According to r2SCAN, FeCu$_3$K$_3$F$_{12}$ (R$\bar{3}$, #148) has a largest atomic moment of 3.97 μB, a magnetisation of 0.00 T and a lead of parallel spins over the best other order of -15 meV per magnetic atom.
According to r2SCAN, ScNi (Cmcm) has a density of 5.28 g/cm³, an energy above competing phases of 27 meV/atom, a cohesive energy of 4.78 eV/atom and a states at Fermi level of 0.72 per eV per atom.
According to r2SCAN, RhMn$_3$Sc$_2$ (P6$_3$/mmc, #194) has a density of 5.99 g/cm³, a cohesive energy of 4.25 eV/atom and a states at Fermi level of 0.743 per eV per atom.
At the r2SCAN+rVV10 level, RbAgSc2Se4 (Cmcm) shows a theoretical least direct gap of 1.21 eV.
According to r2SCAN, BiOF (P4/nmm, #129) has a formation energy of -1.78 eV per atom.
At the r2SCAN level, NiKCsAs$_2$ (Pmma, #51) shows a net magnetic moment of 0.00 μB per atom.
According to r2SCAN+rVV10 with independent particles and G0W0's gap, where absorption reaches 1 per μm, Si5As3H (C2/m) (gap: G0W0, wavelength: 589, thickness: 500) (remark: 0.59 eV above the gap) has a photon energy at which absorption reaches 1 per μm of 2.40 eV.
According to r2SCAN, HB$_3$O$_5$ (Pca2$_1$, #29) has a volume of 7.2 Å³ per atom.
According to r2SCAN, GaCsO$_2$ (Immm, #71) has a theoretical least direct gap of 3.60 eV.
At the vdW-DF-cx level, WPb$_3$O$_6$ (R3, #146) shows a volume of 15.5 Å³ per atom.
At the r2SCAN+rVV10 level, AgSbS$_2$ (C2, #5) shows a volume of 22.4 Å³ per atom. In the lab, AgSbS2 (C2/c) shows a volume of 23.17 Å³/atom (diffraction).
According to r2SCAN+rVV10, RaSc2Se4 (Pnma) has a net magnetic moment of 0.00 μB per atom.